Computed values

crystal, space group, case, lab value, functional, computed band gap [eV]
ZnAl2Sb2I2, P-4m2, -, -, hybrid DFT (HSE06), 1.20
Be3Al2Si6O18 beryl, -, -, "band gap = 8.9 eV (single crystal, 300 K, estimate from VUV reflection and luminescence excitation spectra)", DFT (PBEsol), 5.40
potassium technetium oxide KTcO4, Pnma, -, -, TASK, 4.26
TaO(PO4), Cc, -, -, hybrid DFT (HSE06), 5.30
Ba2ZnTeO6, Fm-3m, -, "Ba2ZnTeO6 (12-layer polytype, R-3m): band gap = 3.52 eV (powder, UV-visible absorption)", hybrid DFT (HSE06), 2.71
orthorhombic Bi2Se3, Pnma, -, "Bi2Se3 (phase not stated): band gap = 0.3 eV (bulk, approximate)", DFT (r2SCAN), 1.27
defect chalcopyrite ZnAl2Se4, -, -, "band gap = 3.52 eV (13 K, optical energy gap)", DD-RSH-CAM with spin-orbit coupling, 3.77
thallium silver gold telluride TlAg2AuTe2, C2/m, -, -, r2SCAN+rVV10, 0.50
Pb2ZnTeO6, Fm-3m, -, -, hybrid DFT (HSE06), 2.90
Ag2SiSe3, P-1, -, -, hybrid DFT (HSE06), 2.05
antifluorite Li2O, -, start: r²SCAN, band gap = 8.0 eV, GW (G₀W₀@r2SCAN), 8.20
PdS6Cl2, Cmce, -, -, hybrid DFT (HSE06), 1.81
cesium hafnium iodide Cs2HfI6, Fm-3m, -, -, hybrid DFT (HSE06), 3.03
monoclinic KClO3, -, -, band gap = 8.0 eV (reflection and photoemission yield spectra), hybrid DFT (HSE06), 7.13
GaAlAsP, P3m1, -, -, hybrid DFT (HSE06), 1.95
cadmium hafnium oxide CdHfO3, R-3, -, -, hybrid DFT (HSE06), 4.59
ZnSb2F12, R-3, -, -, hybrid DFT (HSE06), 6.58
barium magnesium bismuth antimonide Ba2Mg4Bi3Sb, P3m1, -, -, hybrid DFT (HSE06), 1.22
palladium tin fluoride PdSnF8, C2/m, -, -, DD-r2SCANH with spin-orbit coupling, 4.71
gallium aluminum sulfide GaAlS3, Cmc21, -, -, r2SCAN+rVV10, 2.90
BiB3O6, P-1, -, BiB3O6 (C2): band gap = 4.55 eV (single crystal), DFT (r2SCAN), 5.05
WOSe2, Cmme, -, -, r2SCAN+rVV10, 0.66
lithium aluminum selenide LiAlSe2, Pna21, -, "band gap = 3.6 eV (powder, optical band gap)", hybrid DFT (HSE06), 4.17
tin iodide SnI2, P-3m1, -, "SnI2 (C2/m): optical gap = 2.57 eV (the direct exciton band, at 13 K, by polarised reflectivity, on a single crystal)", HSE06+D3, 2.18
Sc4O4SeS, P-6m2, -, -, r2SCAN+rVV10, 1.48
Ba-Ir-Pt compound Ba2IrPt2, Cmce, -, -, DFT (PBEsol), 0.00
CeThN2BrCl, P4mm, -, -, DFT (r2SCAN), 1.49
palladium antimonide Pd2Sb, P-62m, -, -, DFT (r2SCAN), 0.00
La(CN)3, Fm-3m, -, -, hybrid DFT (HSE06), 5.75
LaOI, P4/nmm, -, "band gap = 4.82 eV (powder, diffuse reflectance)", HSE06+D3, 4.41
ordered ZnTe0.5Se0.5, R3m, -, "ZnTe0.5Se0.5 (alloy, F-43m): band gap = 2.12 eV", hybrid DFT (HSE06), 1.55
Pb3O2I2, C2/m, -, -, DD-r2SCANH with spin-orbit coupling, 2.58